K4ZnP2 (C2221) by r²SCAN -> atomic volume 31.4 A^3/atom [observed: K4ZnP2 (R-3m): volume 34.53 Å³/atom (diffraction)]
ordered Sc$_{0.5}$In$_{0.5}$N (P3m1), ε$_{biax}$ = -3% in the (0001) plane, all other strains zero by GW (G₀W₀@PBE) -> calculated band-gap energy 2.39 eV
AlTaO4 (Pbcn), -2% biaxial strain in the (100) plane by PET-OMat-S (machine-learned potential) -> strain energy per atom 10.33 meV per atom, average of the two in-plane principal stresses (tension taken as positive) -8.342 GPa
ordered Mg$_{0.5}$Zn$_{0.5}$O (Cm) by rigid-ion Morse (force field) -> bulk modulus B$_{0}$ 134 GPa
Ca3 In1 (Fm$\bar{3}$m), biaxial ε$_{∥}$ = +1%, (001) plane by MACE-MPA-0 (machine-learned potential) -> atomic volume 32.1 A^3/atom
Ag1 As1 Se2 (R$\bar{3}$m), under 1 GPa pressure by PW91 -> average DOS within approximately ±0.2 eV of the Fermi level 0.115 states/eV per atom
4H-ZnSe by SevenNet-l3i5 (machine-learned potential) (remark: without LO-TO splitting) -> ω$_{max}$(Γ) 214 cm⁻¹ [observed: ZnSe (zinc blende, F-43m): highest zone-centre phonon 205 cm⁻¹ (powder, 300 K, Raman scattering)]
ScAlO3 (R32), +1% uniaxial strain along [0001] by PBEsol -> length of lattice vector a 5.052 Å, lattice constant c 13.70 Å, mass density 3.946 g/cm^3, mean NN distance 1.959 Å, shortest Sc–neighbor distance in the first coordination shell 2.011 Å, longest Sc–X distance (X = first-shell neighbor) 2.196 Å [observed: unstrained ScAlO3 (perovskite, Pnma): density 4.28 g/cm³]